## RbGeBr$_3$ in Cc
r²SCAN+rVV10 results
formation energy: -1.18 eV per atom

## potassium bismuth copper sulfide KBi$_2$CuS$_4$ in R3m
DFT (r2SCAN) results
magnetic moment: 0.00 μB per atom

## KPd3Si in Pm-3m
r²SCAN+rVV10 results
density: 6.51 g/cm³
energy above competing phases: 362 meV/atom
cohesive energy: 3.94 eV/atom
states at Fermi level: 0.88 per eV per atom

## BaSrTi2O6 in Fm-3m
DFT (r2SCAN) results
density: 5.60 g/cm³
energy above competing phases: 12 meV/atom
cohesive energy: 6.44 eV/atom

## lithium lead fluoride LiPbF$_3$ in Amm2, (100)-oriented surface
DFT (r2SCAN) results
surface energy: 0.51 J/m²

## system with formula (HF)$_2$(HCl)(NH$_2$F)
counterpoise-corrected MP2/CBS with CCSD(T) correction for pairs results
share of the interaction beyond pairs: 31.6 %
hold on the loosest molecule: 40.6 kJ/mol

## Sr2NiO3 in Immm
r²SCAN+U results
computed band gap: 1.25 eV

## YOBr in R$\bar{3}$m
DFT (r2SCAN) results
volume: 21.6 Å³ per atom

## BaZnO2 in P3121
hybrid DFT (HSE06) results
computed band gap: 3.94 eV

## Li-Pt compound LiPt$_3$ in Pm$\bar{3}$m
DFT-PBE results
volume: 14.6 Å³ per atom

## CdZnSeS in P3m1
DFT (r2SCAN) results
electronic permittivity by r2SCAN: 5.86

## (Ca$_{11}$Lu$_1$)(Sc$_7$Mg$_1$)(Si$_{12}$)O$_{48}$:Ce garnet
ΔSCF with PBEsol results
emission energy: 2.421 eV

## Pt-Ag compound Pt$_2$Ag$_7$ in P$\bar{3}$m1
r²SCAN+rVV10 results
magnetic moment: 0.00 μB per atom

## tantalum phosphide TaP in I4$_1$md, (001)-oriented surface
r²SCAN+rVV10 results
surface energy: 2.93 J/m²

## Th-Rh compound ThRh$_2$ in P6$_3$/mmc, (11$\bar{2}$0)-oriented surface
DFT-PBE results
surface energy: 1.28 J/m²

## CoBrCl in P222$_1$
r²SCAN+rVV10 results
exfoliation energy: 12.6 meV/Å²

## alpha-Mg$_2$P$_2$O$_7$
DFT (r2SCAN) results
volume: 10.9 Å³ per atom
experiment: volume = 10.82 Å³/atom (296 K, diffraction)

## cesium rubidium potassium fluoride CsRb$_2$KF$_4$ in P4/mmm
BEEF-vdW results
volume: 25.3 Å³ per atom

## strontium palladium silicide SrPd$_2$Si$_2$ in I4/mmm, (103)-oriented surface
r²SCAN+rVV10 results
surface energy: 1.12 J/m²

## Ca$_2$GeB$_2$O$_7$ in P$\bar{4}$2$_1$m
DFT (r2SCAN) results
formation energy: -2.79 eV per atom

## potassium nickel manganese oxide KNi$_2$MnO$_6$ in R$\bar{3}$
r²SCAN+U results
largest atomic moment: 2.60 μB
magnetisation: 0.00 T
lead of parallel spins over the best other order: -14 meV per magnetic atom

## YBa$_2$AsO$_6$ in Fm$\bar{3}$m
DFT (r2SCAN) results
bulk modulus: 153 GPa

## calcium neodymium tin carbide CaNd$_2$SnC in P4/mmm
DFT (r2SCAN) results
volume: 26.0 Å³ per atom

## HfO2: monoclinic HfO2 with 1 O and 4 H added, in charge state +2, structure 7d318e
PBEsol results
energy from the start: -0.44 eV

## thorium tantalum nitride ThTaN$_3$ in Pm$\bar{3}$m
DFT (r2SCAN) results
volume: 13.2 Å³ per atom

## NbO$_2$F in Amm2
r²SCAN+rVV10 results
magnetic moment: 0.00 μB per atom

## lithium lead zinc oxide Li$_2$PbZnO$_4$ in I$\bar{4}$
r²SCAN+rVV10 results
density: 6.01 g/cm³
cohesive energy: 4.02 eV/atom

## TiSe3 in P21/m
r²SCAN+rVV10 results
barrier to sliding: 2.12 meV/Å²
barrier to sliding, at the harder gap if there are two: 2.12 meV/Å²

## AlOF in Fddd
DFT (r2SCAN) results
formation energy: -3.39 eV per atom

## potassium actinium rhodium arsenide KAcRh$_4$As$_4$ in Cmmm
r²SCAN+rVV10 results
density: 8.07 g/cm³
energy above competing phases: 52 meV/atom
cohesive energy: 4.84 eV/atom
states at Fermi level: 0.57 per eV per atom

## LaIr2B2 in Fddd, (111) surface
PET-MAD, on a structure that it relaxed and DFT didn't results
adsorption energy of C by a learned potential, which relaxed the structure: 1.94 eV

## rubidium sodium niobium oxide Rb$_6$Na$_2$Nb$_2$O$_9$ in P$\bar{1}$
DFT (LDA) results
magnetic moment: 0.00 μB per atom